Benchmark for C4H12O6P2 (P-1)

### Volume
| source | value | notes |
|---|---|---|
| expt. | 9.49 Å³/atom | 297 K, diffraction |
| r2SCAN+rVV10 | 8.91 Å³/atom | calculated |